First-principles data

revTPSS gives TaSnS3Se [P3m1, trigonal] a theoretical VBM–CBM gap of 0.0 eV.
HSE06 hybrid DFT predicts that YCu3As2 [P-3m1, trigonal] has a volume per atom of 16 Å^3/atom.
AM05 gives MnPtF6 [R-3, rhombohedral] (ε_[11-20] = +3%, uniaxial) a largest local magnetic moment (spin contribution) of 4.451 μB.
DFT (PBEsol) predicts that Ba2GaSbO6 [Fm-3m] has a formation energy of -2.3 eV atom⁻¹.
r2SCAN meta-GGA gives Sc3CoNi2 [P4/mmm, tetragonal] (remark: doubtful) a formation energy of -0.4 eV atom⁻¹.
Experimentally, VPt (P4/mmm) has a = 2.694, c = 3.88 Å (diffraction). r2SCAN meta-GGA predicts that L10 VPt has a calculated density of 14.56 g/cc, a mean nearest-neighbour (NN) spacing of 2.686 Å, an a of 2.686 Å, a c of 3.890 Å and a shortest Pt nearest-neighbor distance of 2.686 Å.
DFT (PBEsol) gives Al6P5As [C222] (+1.6% uniaxial strain along [010]) a volume per atom of 21 Å^3/atom.
DFT-LDA predicts that RbFeSe2 [C2/c] (+1.6% biaxial strain in the (010) plane) has a magnetization M of 0.0 μB/atom.
When MoSSe (Janus 2H-type monolayer, P3m1) is measured, the highest zone-centre phonon is 441 cm⁻¹ (monolayer, 298 K, Raman). r2SCAN+D3(BJ) predicts that 3R-MoSSe (at 4 gigapascals) (remark: without LO-TO splitting) has a highest optical phonon frequency at Γ of 451 cm⁻¹.
SevenNet-0 (machine-learned potential) gives LaSc3O6 [R3] a lowest q = 0 optical phonon frequency ν_opt (minus sign if imaginary) of 120.1 cm⁻¹.
r2SCAN+rVV10 predicts that CrB-type YGe has an electronic density of states near the Fermi level (within about 0.2 eV) of 0.451 states/eV per atom and an average band velocity magnitude at EF of 5.031 10⁵ m/s.
r2SCAN+D3(BJ) predicts that ZrSeTe [P-3m1, trigonal] has a calculated density of 5.883 g/cc, a mean nearest-neighbour (NN) spacing of 2.796 Å, an a of 3.865 Å, a c of 13.00 Å and an average distance from the Zr site to its 6 nearest neighbors of 2.796 Å.
r2SCAN meta-GGA predicts that NbAu3 [P4/nmm, tetragonal] (same cell size and shape as VAu3) has an electronic density of states near the Fermi level (within about 0.2 eV) of 0.607 states/eV per atom.
HISS predicts that NaIrTe2 [P-3m1, trigonal] has an elastic modulus C13 of 30.00 GPa, an elastic modulus C33 of 54.87 GPa, an elastic modulus C44 of 21.96 GPa, a ν (Hill average) of 0.257, a vL (polycrystal) of 3.508 km/s and a speed of sound (shear waves, polycrystal) of 2.006 km/s.
r2SCAN meta-GGA predicts that Ba2SrW2O9 [R-3m] (+3.38% shear strain between [1-100] and [0001]) has a lowest q = 0 optical phonon frequency ν_opt (minus sign if imaginary) of -36.81 cm⁻¹, a mean high-frequency relative permittivity of 4.449 and a n_avg (long-wavelength limit, mean over directions) of 2.109.
Experiment gives unstrained TiCo (Pm-3m) a band gap of 0 eV (a metal, no gap). DFT-LDA predicts that B2 TiCo [Pm-3m] (+6.75% shear strain between [001] and [110]) has a theoretical VBM–CBM gap of 0.0 eV.
GFN1-xTB (tight binding) gives AlB4N3P2 [Imm2, orthorhombic] an electron effective mass m* of 0.59 m₀.
SCAN+rVV10 gives skippenite (Bi2Se2Te) [R-3m] (+1.5% biaxial strain in the (0001) plane, other dimensions held) a strain-induced change in total energy of 4.012 meV per atom and an average in-plane stress (σxx + σyy)/2 (tensile > 0) of 1.450 GPa.
r2SCAN meta-GGA gives ScHfNbO6 [P-31c, trigonal] a volume per atom of 12 Å^3/atom.
DFT (PBEsol) gives Hf3ZrC4 [P-6m2] an electronic density of states near the Fermi level (within about 0.2 eV) of 0.133 states/eV per atom.
HSE12s predicts that CdY2Ag [Fm-3m, cubic] has a theoretical VBM–CBM gap of 0.0 eV.
r2SCAN meta-GGA predicts that CsAlS2 [C2/c] has an electron effective mass m* of 0.34 m₀.
r2SCAN meta-GGA predicts that Li2Ga2S3Se [C2, monoclinic] (+2.25% shear, axes [001] and [010]) (remark: without LO-TO splitting) has a highest optical phonon frequency at Γ of 376 cm⁻¹.
HSE06 hybrid DFT predicts that Pt3Cu [I4/mmm, tetragonal] (same cell size and shape as Co3Cu) has an electronic density of states near the Fermi level (within about 0.2 eV) of 0.638 states/eV per atom and an average band velocity magnitude at EF of 4.993 10⁵ m/s.